Computed values

Compound	Symmetry	System	experimental value	Functional	Remark	Result
Sc2Ni2SnS	R3m, rhombohedral	-	-	DFT (PBEsol)	-	average volume per atom 16.8 Å³/atom
In2Ga2AsSb3	Imm2, orthorhombic	at 0.5 gigapascals	-	DFT (r2SCAN)	-	lattice parameter a 5.481 Å; b lattice parameter 5.511 Å; c-axis lattice parameter 13.97 Å; theoretical density 6.371 g cm⁻³; average nearest-neighbor distance ⟨dNN⟩ 2.713 Å
AgAu2	Cmcm, orthorhombic	-	-	DFT (PBE)	-	average volume per atom 17.9 Å³/atom
In6P3As2Sb	P-4m2, tetragonal	uniaxial [110] strain of -3.6%	-	GFN1-xTB (tight binding)	-	strain energy 3.520 meV atom⁻¹; uniaxial normal stress (compression negative) -1.060 GPa
Cd2SSe	R3m, rhombohedral	-1% biaxial strain parallel to (0001)	-	Stillinger-Weber (force field)	-	wavenumber of the lowest-lying optical phonon at the Brillouin zone centre (negative if imaginary) 85.02 cm^-1
MgZn5S6	R3	-	-	DFT (PBEsol)	-	ΔHf -0.92 eV per atom
Al4P3As	Cm, monoclinic	-	-	DFT (PBE)	doubtful	effective mass of electrons 0.33 m_0
TaNbO5	Pm, monoclinic	uniaxial [001] strain of +1.5%	-	DFT (PBE)	doubtful	orientationally averaged effective hole mass (harmonic average) 2.128 m_0
KScHf2O6	I-42m, tetragonal	-	-	SevenNet-0 (machine-learned potential)	-	ΔHf -3.18 eV per atom
MgZn5Te6	R3, rhombohedral	-	-	SevenNet-0 (machine-learned potential)	-	Hill-averaged shear modulus GH 14.37 GPa; Young's modulus E in the Hill approximation 38.60 GPa; second-order elastic constant C11 61.36 GPa; second-order elastic constant C12 33.71 GPa; second-order elastic constant C13 28.25 GPa; second-order elastic constant C33 65.51 GPa
GaAlSe3	Cm, monoclinic	-	-	MACE-MPA-0 (machine-learned potential)	-	wavenumber of the lowest-lying optical phonon at the Brillouin zone centre (negative if imaginary) 48.96 cm^-1
ZnCdNi4O8	F-43m, cubic	ferromagnetic order	-	DFT (PBEsol)	-	magnetization M 0.28 Bohr magnetons per atom
In2TeS	Ima2, orthorhombic	+2.4% biaxial strain parallel to (001)	-	DFT (PBE)	-	computed energy band gap 0.00 eV
MgCdSn2O6	R3, rhombohedral	at 16 gigapascals	-	DFT (PBE)	-	volume change -9.610 %
Ni2SSe	P-6m2, hexagonal	at 4.5 gigapascals	-	DFT (PBEsol)	-	lattice parameter a 3.492 Å; c-axis lattice parameter 5.067 Å; theoretical density 7.090 g cm⁻³; average nearest-neighbor distance ⟨dNN⟩ 2.368 Å; min. Se–1NN distance 2.407 Å; distance from Se to its farthest first-shell neighbor 2.407 Å
LaYS3	P3m1	+2.4% uniaxial strain along [0001]	-	DFT (PBE)	-	wavenumber of the lowest-lying optical phonon at the Brillouin zone centre (negative if imaginary) 76.00 cm^-1; average ε∞ 6.870
VSi	Fm-3m	-	-	DFT (PBE)	-	ΔHf 0.00 eV per atom
TiSi2C2Sn	P3m1	at 8 GPa	-	DFT (PBE)	-	magnetization M 0.04 Bohr magnetons per atom
rutile titanium dioxide	P4_2/mnm, tetragonal	+1.5% biaxial strain parallel to (110)	unstrained TiO2 (rutile, P42/mnm): smallest direct gap 3.2 eV	DFT (PBEsol)	-	computed minimum direct energy gap 1.813 eV
SiO2	P6222	+1% uniaxial strain along [0001], other dimensions held	unstrained SiO2 (rutile (stishovite), P42/mnm): highest zone-centre phonon 967 cm⁻¹ (Raman scattering)	Vashishta (force field)	without LO-TO splitting	highest optical phonon frequency at Γ 579 cm^-1
WNbTe4	-	atomically thin sheet	-	r2SCAN+rVV10	-	vacuum work function 5.03 eV
YNi3	Pm-3m, cubic	-	YNi3 (R-3m): ordered moment 0.057 μB (for Ni, neutron diffraction)	DFT (PBEsol)	-	D(E) averaged from about 0.2 eV below to about 0.2 eV above EF 0.968 states/eV per atom; average Fermi velocity 2.261 10⁵ m/s; max. atomic spin moment ms 0.189 Bohr magnetons
FeCo2Si6	P-3m1, trigonal	uniaxially strained by +2% along [0001], zero transverse strain	-	DFT (PBEsol)	-	average nearest-neighbor distance ⟨dNN⟩ 2.314 Å; min. Co–1NN distance 2.301 Å; distance from Co to its farthest first-shell neighbor 2.340 Å
zinc-blende aluminum phosphide	-	+1.6% biaxial strain parallel to (110)	unstrained AlP (sphalerite, F-43m): band gap 2.5 eV (298 K)	PBE0	-	computed energy band gap 3.01 eV